First-principles data

ScYN2 (space group R3m), on the lattice of ScInN2 / DFT (PBEsol) / electron effective mass 0.94 mₑ
GaAl2P2As (space group P3m1) / PBEsol+D3(BJ) / cell volume per atom 20.8 Å^3/atom
B2 rubidium iodide / DFT (r2SCAN) / hole effective mass mh* harmonically averaged over directions 0.930 mₑ
Cs2PtC2 (space group P-3m1) / PET-OMAD-S (machine-learned potential) (remark: without LO-TO splitting) / top zone-centre optical mode 1788 1/cm; vs measured: highest zone-centre phonon = 1835 cm⁻¹ (powder, Raman)
δ′-niobium nitride (space group P6₃/mmc, #194), +2.4% (0001) biaxial strain / DFT (PBEsol) / intrinsic resistivity at 300 K 16.0 micro-ohm cm; vs measured: unstrained NbN (cubic, Fm-3m): resistivity = 58 μΩ cm
zinc selenide (space group P6₃/mmc, #194) / DFT (LDA) (remark: doubtful) / density of states within about 0.2 eV of the Fermi energy 0.068 states/eV per atom
tetragonal diplatinum silicide, +1.5% (001) biaxial strain / PET-MAD-S 1.6 (machine-learned potential) (remark: without LO-TO splitting) / top zone-centre optical mode 313 1/cm
antifluorite sodium selenide / DFT (PBEsol) / Poisson's ratio (Voigt–Reuss–Hill average) 0.249 / polycrystalline longitudinal elastic wave velocity vl 4.136 km/s / polycrystalline transverse sound velocity 2.391 km/s / θD^el 266.9 K
antifluorite magnesium silicide, ε_biax = -2.25% in the (001) plane, all other strains zero / PBEsol+D3(BJ) (remark: without LO-TO splitting) / top zone-centre optical mode 324 1/cm; vs measured: unstrained Mg2Si (Fm-3m): highest zone-centre phonon = 267 cm⁻¹ (at 300 K)
NiRuAl2 (space group P4/mmm) / DFT (LDA) / formation enthalpy -0.73 eV atom⁻¹
B2 AlIr (space group Pm3̄m, #221) / DFT (PBEsol) / unit-cell parameter a 2.989 angstrom / volumetric mass density 13.63 g/cc / avg. NN distance rNN 2.589 angstrom / shortest bond length from Ir to its first coordination sphere 2.589 angstrom / longest Ir–neighbour distance in the first coordination sphere 2.589 angstrom; vs measured: a = 2.983 Å (powder), density = 13.709 g/cm³ (X-ray)
zirconium nitride chloride (space group R3̄m, #166), at 1.5 GPa / PET-OMat-S+D3(BJ) (machine-learned potential) / cell volume per atom 16.6 Å^3/atom; vs measured: ZrNCl (R-3m) at ambient pressure: volume = 17.29 Å³/atom (diffraction)
zinc-blende BeSe (space group F-43m), at 12 GPa / PET-OMAD-S (machine-learned potential) (remark: without LO-TO splitting) / top zone-centre optical mode 604 1/cm; vs measured: BeSe (F-43m): highest zone-centre phonon = 501 cm⁻¹ (film, Raman scattering)
B2NP (space group P-4m2), +3% uniaxial strain along [001] / DFT (PBEsol) / Hill shear modulus 207.4 GPa / E_VRH 470.9 GPa / stiffness matrix element C11 508.6 GPa / stiffness matrix element C12 31.67 GPa / stiffness matrix element C13 89.97 GPa
cubic gallium phosphide, ε_biax = +1% in the (001) plane, all other strains zero / HSE06@PBE / theoretical bandgap energy 2.18 eV; vs measured: unstrained GaP (cubic, F-43m): band gap = 2.26 eV (300 K)
ZnCd₂Te₃ (space group I4̄m2, #119) / DFT (PBEsol) / Hill shear modulus 16.65 GPa / E_VRH 44.39 GPa / stiffness matrix element C11 70.40 GPa / stiffness matrix element C12 24.33 GPa / stiffness matrix element C13 37.50 GPa
sodium yttrium sulfide (space group R3̄m, #166) / DFT (PBEsol) (remark: without LO-TO splitting) / top zone-centre optical mode 272 1/cm; vs measured: highest zone-centre phonon = 279 cm⁻¹ (powder, Raman)
Sr₂PBr (space group R3̄m, #166) / PET-MAD-S 1.6 (machine-learned potential) / bulk modulus B 33 GPa
B2PSb (space group R3m), +3% biaxial strain in the (0001) plane, other dimensions held / DFT (PBEsol) / energy relative to the unstrained structure 25.43 meV/atom / average in-plane stress (σxx + σyy)/2 (tensile > 0) 8.700 GPa
HfAl3 (space group I4/mmm), on the lattice of TiAl3 / DFT (PBEsol) / basal-plane resistivity scaling figure of merit (ρ0λ) 14.30 10⁻¹⁶ Ω m² / ρ × λ parallel to the c axis 14.71 10⁻¹⁶ Ω m²
Hg₂Y (space group P6/mmm, #191) / PET-MAD-S 1.6 (machine-learned potential) / cell volume per atom 23.9 Å^3/atom; vs measured: volume = 23.23 Å³/atom (diffraction)
TiNbCN (space group P3m1, #156) / DFT (r2SCAN) / intrinsic resistivity at 300 K 89.2 micro-ohm cm
VTi₂B₆ (space group R3̄m, #166) / DFT (PBEsol) / cell volume per atom 8.1 Å^3/atom
LaCdGe (space group P63/mmc), on the lattice of LaAuGe / DFT (PBEsol) / density of states within about 0.2 eV of the Fermi energy 0.747 states/eV per atom / ħω_p (directional average) 3.408 eV / in-plane Drude plasma frequency 3.128 eV / Drude plasma energy ħω_p along the c axis 3.909 eV / ρ0λ averaged over transport directions 16.28 10⁻¹⁶ Ω m² / basal-plane resistivity scaling figure of merit (ρ0λ) 20.56 10⁻¹⁶ Ω m²
InAuPdSb (space group P3m1, #156) / DFT (r2SCAN) / theoretical bandgap energy 0.00 eV
antifluorite sodium oxide, at 5 GPa / PBE+D3(BJ) / electron effective mass 0.35 mₑ
fluorite ceria, ε_biax = +2.25% in the (001) plane, all other strains zero / DFT (LDA) / theoretical bandgap energy 1.67 eV; vs measured: unstrained CeO2 (fluorite, Fm-3m): band gap = 3.2 eV (single crystal, UV-visible absorption)
T2-Al₂MgC₂ / WC / theoretical bandgap energy 1.67 eV
NaCl-type barium selenide / PET-OMat-S (machine-learned potential) / cell volume per atom 37.4 Å^3/atom; vs measured: volume = 35.94 Å³/atom (diffraction)
rhombohedral antimony, -1% (0001) biaxial strain / PET-OMAD-S (machine-learned potential) / energy relative to the unstrained structure 1.657 meV/atom / average in-plane stress (σxx + σyy)/2 (tensile > 0) -0.876 GPa
zinc-blende indium phosphide (space group F4̄3m, #216) / LAK / hole effective mass mh* harmonically averaged over directions 0.206 mₑ; vs measured: hole mass = 0.6 m_e (300 K)
CuPt-ordered InAlP2 (space group R3m) / DFT (LDA) / theoretical bandgap energy 1.23 eV; vs measured: In0.5Al0.5P (zincblende random alloy, F-43m): smallest direct gap = 2.6 eV (film, low-temperature optical absorption)